Q: What does GW (G₀W₀@PBE) give for monoclinic Ge1 Hf1 O8 Si2 (Pm, monoclinic)?
A: The theoretical bandgap is 3.96 eV.

Task: estimate the PBEsol result for trigonal Pt1 Ru2 (P$\bar{3}$m1, trigonal).
Answer: theoretical bandgap 0.00 eV

Q: What does GFN1-xTB (tight binding) give for wurtzite Si$_{0.5}$Ge$_{0.5}$ (+2% uniaxial deformation along [1$\bar{1}$00], cell otherwise fixed)?
A: The theoretical bandgap is 0.35 eV.
Experimentally, Si0.5Ge0.5 (alloy, amorphous) has an optical gap of 1.43 eV (film, hydrogenated a-Si,Ge:H, about 50 at.% Ge, magnetron sputtered, Tauc plot).

Task: estimate the HSE06 result for monoclinic Cd2 Mg5 O7 (C2/m, monoclinic) (biaxially strained by -3% in the (001) plane).
Answer: theoretical bandgap 3.34 eV

Task: estimate the LDA result for rhombohedral Mg2 O6 Si1 Ti1 (R3, rhombohedral) (biaxially strained by -1.6% in the (10$\bar{1}$0) plane).
Answer: theoretical bandgap 3.40 eV

Q: What does PBE+D3(BJ) give for monoclinic ordered Hf$_{0.5}$Ti$_{0.5}$Cl$_4$ (P2, monoclinic)?
A: The theoretical bandgap is 2.37 eV.

Q: What does HSE06@PBE give for trigonal C4 Pd1 Pt1 Rb4 (P$\bar{3}$m1, trigonal)?
A: The theoretical bandgap is 2.27 eV.

Task: estimate the PBEsol result for rutile-type SiO$_2$ (uniaxially strained by -1.2% along [110]).
Answer: theoretical bandgap 5.42 eV
When unstrained SiO2 (P42/mnm) is measured, the optical gap is 8.75 eV (single crystal, 290 K, optical absorption threshold).

Task: estimate the HSE06@PBE result for In4GaP5 (Imm2) (+1.5% uniaxial strain along [001]).
Answer: theoretical bandgap 1.41 eV
As measured, unstrained Ga0.2In0.8P (alloy, F-43m) has a band gap of 1.54 eV (single crystal, 300 K, direct, absorption).

Task: estimate the PBE result for α-BeSO$_4$.
Answer: theoretical bandgap 7.15 eV

Q: What does PBEsol give for trigonal Al5 Ga1 P6 (P3m1, trigonal)?
A: The theoretical bandgap is 1.60 eV.

Q: What does r2SCAN give for 51R-SiC (uniaxially strained by -0.75% along [0001])?
A: The theoretical bandgap is 2.35 eV.
As measured, unstrained SiC (4H, P63mc) has a band gap of 3.25 eV (indirect).

Task: estimate the PBEsol result for a two-dimensional (2D) nanosheet of I2 La1.
Answer: theoretical bandgap 0.00 eV

Q: What does PBEsol give for tetragonal Ag1 Hf1 Ti1 (I4mm, tetragonal) (biaxially strained by +1% in the (100) plane, cell otherwise fixed)?
A: The theoretical bandgap is 0.00 eV.

Task: estimate the revPBE result for tetragonal Al4 Ca1 Pb1 S8 (P422, tetragonal).
Answer: theoretical bandgap 3.20 eV

Task: estimate the revPBE result for hexagonal ordered Ge$_{1.5}$Si$_{1.5}$N$_4$ (P$\bar{6}$, hexagonal).
Answer: theoretical bandgap 3.47 eV